Simulation summary

At the SCAN+rVV10 level, the (010) surface of In₂GaP₂As in #8 (4.1 Å thick film) shows a calculated bandgap energy of 2.0 eV.
At the B3LYP level, scheelite-type barium molybdate shows a calculated bandgap energy of 6.0 eV. When it is measured, the optical gap is 4.43 eV (at an unstated temperature, by optical absorption, on a single crystal).
According to hybrid DFT (HSE06), ordered Ta₀.₂₅Nb₀.₇₅Pt₂ in #71 has a calculated bandgap energy of 0.0 eV.
At the hybrid DFT (HSE06) level, the (10-11) surface of Ta₆NbCo₆ in #166 (4.2 Å thick film) shows a calculated bandgap energy of 0.0 eV.